compound  symmetry  case  theory  remark  result  measured
CrV2S4  P-1  -  r2SCAN meta-GGA  doubtful  net magnetization 0.0 μB/atom  -
triclinic C10H10O4Te2  P-1  at 1.5 GPa  SG4  -  direction-averaged hole mass mh (harmonic mean) 1.040 m₀  -
monoclinic AuCd2InSe4  Cm  -  r2SCAN meta-GGA  -  average of the 4 shortest interatomic distances from the Au site 2.700 Å  -
wurtzite InP  P63mc  -  RS-DDH  -  calculated band gap 1.2 eV  InP (P63mc): band gap 1.42 eV (nanostructure, 300 K, photoluminescence)
monoclinic Pd2PtSn4  C2/m  -  MACE-MPA-0 (machine-learned potential)  -  E_f -0.5 eV atom⁻¹  -
orthorhombic Ag3BrI2  Imm2  -  HSE06 hybrid DFT  -  calculated band gap 2.4 eV  -
orthorhombic TaW3Se8  Pmm2  +0.8% (010) biaxial strain  GFN1-xTB (tight binding)  -  DOS near EF (about ±0.4 eV) 0.437 states/eV per atom  -
monoclinic Ba4PtTeI2  P2/m  -  HSE06 hybrid DFT  doubtful: it includes the strain energy of another functional's geometry  E_f -1.5 eV atom⁻¹  -
monoclinic Sr2CaB2Se6  C2/m  with the lattice vectors of Ba2CaB2Se6  r2SCAN meta-GGA  -  electron effective mass m* 0.97 m₀  -
tetragonal LiCd2AlTe4  I-42m  -  GGA-PBEsol  -  Debye temperature from elastic constants 171.5 K  -
orthorhombic TaSnSi6C4Ge4  Amm2  -  GGA-PBEsol  -  DOS near EF (about ±0.4 eV) 0.296 states/eV per atom  -
Ta7In  Cmmm  at 3 GPa  LAK  -  DOS near EF (about ±0.2 eV) 0.736 states/eV per atom  -
orthorhombic CuInSnS4  Imma  -  MACE-MPA-0 (machine-learned potential)  -  E_f -0.4 eV atom⁻¹  -
orthorhombic MoPtAl  Cmmm  -  r2SCAN meta-GGA  -  DOS near EF (about ±0.2 eV) 0.441 states/eV per atom  -
trigonal TaNbSi3C5  P3m1  -  HSE06 hybrid DFT  -  DOS near EF (about ±0.2 eV) 0.217 states/eV per atom  -
orthorhombic LuHfNi2Ga4  Amm2  -  HSE06 hybrid DFT  -  calculated band gap 0.0 eV  -